Computed values

* ZnIn2SiO6 in P-6m2, hexagonal: DFT (r2SCAN) formation energy per atom -1.9 eV per atom
* Sc2BiAlO6 in R3, rhombohedral: MACE-MPA-0 (machine-learned potential) lowest q = 0 optical phonon frequency ν_opt (minus sign if imaginary) 125.9 cm⁻¹
* HfTa4C2N3 in R3m, at 8 GPa: DFT (PBEsol) a-axis length 3.112 angstrom, cell parameter along the c axis 38.10 angstrom, volumetric mass density 15.10 g/cc, average nearest-neighbour interatomic distance 2.180 angstrom, avg. NN distance at the Ta site (6 neighbors) 2.192 angstrom
* Sn2Pb2SSe3 in Pm, monoclinic, at 2 GPa: rev-vdW-DF2 a-axis length 4.267 angstrom, cell parameter along the b axis 4.238 angstrom, cell parameter along the c axis 11.54 angstrom, volumetric mass density 7.325 g/cc, average nearest-neighbour interatomic distance 2.771 angstrom, avg. NN distance at the Pb site (3 neighbors) 2.866 angstrom
* AuInSn2 in P-3m1, trigonal: WC formation energy per atom -0.1 eV per atom
* PtWSe4 in P2/m, monoclinic, at 2 GPa: rev-vdW-DF2 computed electronic band gap 0.0 eV
* Hf3Nb3C4 in P3m1, at 5 GPa: MACE-MPA-0 (machine-learned potential) mean atomic volume 14 A^3/atom
* InGa5P3As3 in Pm, monoclinic, -3% uniaxial strain along [100]: HSE06@PBE computed electronic band gap 1.5 eV
* GeSSe in P3m1, trigonal: r²SCAN+rVV10 (remark: without LO-TO splitting) top zone-centre optical mode 386 cm⁻¹
* GaBN2 in R3m, rhombohedral, at 20 GPa: PET-OMat-S (machine-learned potential) (remark: without LO-TO splitting) top zone-centre optical mode 1123 cm⁻¹
* MgPbO2 in Amm2, orthorhombic: DFT (LDA) harmonic average of the effective mass of holes over crystal directions 0.718 m₀
* Co4InPb4 in Fmmm, orthorhombic: DFT (PBE) mean atomic volume 19 A^3/atom
* Ga6PSb5 in Cm, monoclinic: PET-OMAD-S (machine-learned potential) lowest q = 0 optical phonon frequency ν_opt (minus sign if imaginary) 38.89 cm⁻¹
* LuCo4P2 in P42/mnm, tetragonal: DFT (PBEsol) mean atomic volume 12 A^3/atom
* HfZrSn2O8 in Cmm2, orthorhombic: MACE-MPA-0+D3(BJ) (machine-learned potential) (remark: without LO-TO splitting) top zone-centre optical mode 752 cm⁻¹
* WMoSe2Te2 in P-6m2, hexagonal, +0.75% biaxial strain in the (0001) plane: rSCAN (remark: doubtful: the gap is so narrow that the bands may be inverted) harmonic average of the effective mass of holes over crystal directions 0.608 m₀
* AlBNP in P-6m2, hexagonal, at 4 GPa: PBEsol+D3(BJ) mean atomic volume 13 A^3/atom
* rock salt cadmium(II) telluride in Fm-3m, cubic, -4.5% biaxial strain in the (001) plane, other dimensions held: rSCAN electronic density of states near the Fermi level (within about 0.2 eV) 0.308 states/eV per atom, Fermi-surface average of vF 5.807 10⁵ m/s, strain energy 52.75 meV per atom, ⟨σ∥⟩ (tension positive) -7.642 GPa
* GaAlO3 in Cm, monoclinic: HSE06@PBE computed electronic band gap 5.1 eV; vs experiment: GaAlO3 (alloy, R-3c): band gap 6.45 eV (film, XPS energy-loss onset)
* Cd2Zn3S3Se2 in R3m: DFT (r2SCAN) mean atomic volume 23 A^3/atom
* Ta in Im-3m, at 3 GPa: SCAN electronic density of states near the Fermi level (within about 0.2 eV) 1.271 states/eV per atom, Fermi-surface average of vF 6.376 10⁵ m/s
* AgAlO2 in Pna21, +2.4% biaxial strain in the (010) plane, other dimensions held: HSE06@PBE computed electronic band gap 2.3 eV; vs experiment: AgAlO2 (Pna21): optical gap 2.95 eV (at an unstated temperature, on a powder)
* HfW3Mo2N6 in P-3m1, trigonal, at 16 GPa: RPBE electronic density of states near the Fermi level (within about 0.4 eV) 0.390 states/eV per atom
* GaAl2P3 in Imm2, orthorhombic, on the lattice of GaAl2As3: HSE06@PBE computed electronic band gap 2.3 eV
* Sc2AlGaAs4 in P4/mmm: DFT (PBEsol) electronic density of states near the Fermi level (within about 0.2 eV) 0.346 states/eV per atom
* Ga3AlO6 in R3: DFT (PBEsol) mean atomic volume 9 A^3/atom
* B-phase vanadium(IV) oxide, +1.6% biaxial strain in the (001) plane: DFT (r2SCAN) electronic density of states near the Fermi level (within about 0.4 eV) 0.374 states/eV per atom, spin polarisation near the Fermi level 99.99 %, highest spin moment of any atom 0.895 Bohr magnetons
* NbSnS4, two-dimensional crystal: DFT (PBE) (remark: without LO-TO splitting) top zone-centre optical mode 317 cm⁻¹
* CeAuSn in P63mc, hexagonal: PET-OMat-S (machine-learned potential) mean atomic volume 26 A^3/atom; vs experiment: volume 24.89 Å³/atom (diffraction)
* CdZnSe2 in R3m, rhombohedral: LAK mean atomic volume 27 A^3/atom
* SiGeO4 in Cmmm, orthorhombic, -2.25% biaxial strain in the (001) plane: DFT (PBEsol) a-axis length 5.926 angstrom, cell parameter along the b axis 5.991 angstrom, cell parameter along the c axis 2.824 angstrom, volumetric mass density 5.455 g/cc, average nearest-neighbour interatomic distance 1.788 angstrom, distance from oxygen to the closest atom in its first coordination shell 1.752 angstrom
* B2NSb in P3m1, trigonal: DFT (r2SCAN) mean atomic volume 12 A^3/atom